Crystal	Symmetry	System	Theory	Volume [Å³ per atom]	measured
super-tetragonal BiFeO3	-	-	rev-vdW-DF2	13.1	BiFeO3 (R3c): volume = 12.46 Å³/atom (298 K, diffraction)
B2 RuAl	-	-	DFT-PBEsol	13.2	volume = 13.39 Å³/atom (diffraction)
SrPSe3	P21/c	-1.5% biaxial strain in the (001) plane	PET-MAD-S 1.6 (machine-learned potential)	26.9	unstrained SrPSe3 (P21/c): volume = 26.68 Å³/atom (diffraction)
TiO2	P41212	at 4.5 GPa	DFT-PBE	14.7	TiO2 (P42/mnm) at ambient pressure: volume = 10.41 Å³/atom (diffraction)